Crystal	Space group	Method	Cell volume per atom [Å^3/atom]	lab value
tetragonal Ba3La2Al2O7(O2)2	#107	DFT-r2SCAN	14.0	-
Cr2AlB2 MAB phase	-	DFT-r2SCAN	9.4	-
orthorhombic Y2MnO4	#55	DFT-r2SCAN	12.8	-
tetragonal thorium nitride bromide	#129	r²SCAN+rVV10	21.2	-
monoclinic RbMnCl4	#8	r²SCAN+U	29.8	-
Sr2CoTeO6	P21/c	DFT-r2SCAN	12.6	-
Na2CrO3	Fddd	r²SCAN+U	10.3	-
LaCoO3	C2/c	r²SCAN+U	11.9	volume = 11.11 Å³/atom (diffraction)
Ni2In-type strontium dihydride	-	r²SCANh	13.9	SrH2 (Pnma): volume = 14.93 Å³/atom (293 K, diffraction)
RuP4H4	C2/m	DFT-r2SCAN	11.8	-
rhombohedral YUO4	#166	DFT-PBE	12.9	-
orthorhombic lead bismuth oxyiodide	#63	optB86b-vdW	22.5	-
cubic Cs2NaLuF6	#225	DFT-PBE	19.2	-
orthorhombic Zr3Ti2SiAs2	#63	DFT-r2SCAN	17.7	-
tetragonal CsAg5TeS2	#123	r²SCAN+rVV10	22.8	-
tetragonal Li4I3Br	#121	r²SCAN+rVV10	30.3	-
AcSCl	R-3m	DFT-r2SCAN	29.6	-
hexagonal CaZnOTe	#186	DFT-HSE06	21.6	-
Cs3Au2Sn2	P-42m	DFT-PBE	51.7	-
tetragonal CeReSi	#129	DFT-PBE	20.5	-
monoclinic Sr2Mg3H10	#12	DFT-r2SCAN	11.4	-
orthorhombic Pb2AlO2(AsO4)	#31	DFT-r2SCAN	16.4	-
wurtzite magnesium telluride	-	r²SCAN+rVV10	33.4	volume = 33.00 Å³/atom (diffraction)
monoclinic Tl4Ni7(PO4)6	#8	r²SCAN+U	12.2	volume = 12.13 Å³/atom (diffraction)